crystal; space group; method; volume [Å³/atom]; lab value
ThAg₂Cl₆; Pnnm, No. 58; r2SCAN+rVV10; 27; -
InMnPd₂; Pmmm, No. 47; r2SCAN; 16; -
PdCuSbSe₃; P2₁2₁2₁, No. 19; r2SCAN; 23; -
Y2RhIrSi2; Pmc21; r2SCAN; 18; -
AgMn2Br6; P-31m; r2SCAN+U+rVV10; 26; -
La3Al2Sn3; Cmcm; r2SCAN; 28; -
AuPdAgF₆; P4₂nm, No. 102; r2SCAN; 15; -
Pu₃TlO₉; P1̄, No. 2; r2SCAN+U; 17; -
GdCsO₂; P6₃/mmc, No. 194; r2SCAN; 19; -
SnCuPdNi; F4̄3m, No. 216; r2SCAN; 14; -
InAuMg₂; P4/mmm, No. 123; r2SCAN; 20; -
BaSrGa4; P6/mmm; r2SCAN; 27; -
tolovkite (IrSbS); P213; r2SCAN; 19; IrSbS (Pca21): volume = 18.23 Å³/atom (diffraction)
K₈OI₃Br₃; R3̄m, No. 166; r2SCAN+rVV10; 40; -
Zn₈Pd₄Ca; I4/mmm, No. 139; r2SCAN; 16; -
PuCrHgO₆; C2/c, No. 15; r2SCAN+U; 14; -